1. SrMn2As2 (space group P-3m1): r2SCAN volume 23 Å³/atom
2. BaTiSi3O9 (space group P-6c2): PBE volume 14 Å³/atom; vs experiment: volume = 13.31 Å³/atom (diffraction)
3. InVO4 (space group Cmcm): rev-vdW-DF2 volume 14 Å³/atom; vs experiment: volume = 13.53 Å³/atom (diffraction)
4. cadmoindite (CdIn2S4): vdW-DF3-opt2 volume 23 Å³/atom; vs experiment: volume = 22.48 Å³/atom (diffraction)
5. A15 Cr3Ga (space group Pm-3n): HSE06 volume 16 Å³/atom; vs experiment: volume = 12.58 Å³/atom (diffraction)
6. ottemannite Sn2S3 (space group Pnma): vdW-DF2 volume 27 Å³/atom; vs experiment: volume = 23.34 Å³/atom (diffraction)
7. wurtzite CuH: LAK volume 8 Å³/atom; vs experiment: volume = 8.36 Å³/atom (diffraction)
8. full-Heusler Fe2VSn: rev-vdW-DF2 volume 13 Å³/atom; vs experiment: volume = 13.23 Å³/atom (diffraction)
9. tetragonal CsAuBr3 perovskite (space group I4/mmm): PBE+D3 volume 34 Å³/atom
10. YAu3 (space group Pmmn): PBEsol volume 19 Å³/atom
11. CsBi3Se5 (space group Pnma): optB86b-vdW volume 32 Å³/atom; vs experiment: volume = 32.86 Å³/atom (293 K, diffraction)
12. B2 TlCl, on the r2SCAN+rVV10 structure: AFQMC (remark: in a supercell of 4 atoms, carried to the infinite crystal by the RPA) volume 28 Å³/atom; vs experiment: volume = 29.68 Å³/atom (diffraction)
13. B11 ZrAg (space group P4/nmm): RPBE volume 21 Å³/atom; vs experiment: volume = 19.85 Å³/atom (diffraction)
14. tetragonal ADA (NH6AsO4): r²SCAN0 volume 9 Å³/atom; vs experiment: volume = 9.53 Å³/atom (diffraction)
15. Heusler alloy Ru2TiGe: optB86b-vdW volume 14 Å³/atom
16. Li2EuGeS4 (space group I-42m): BEEF-vdW volume 21 Å³/atom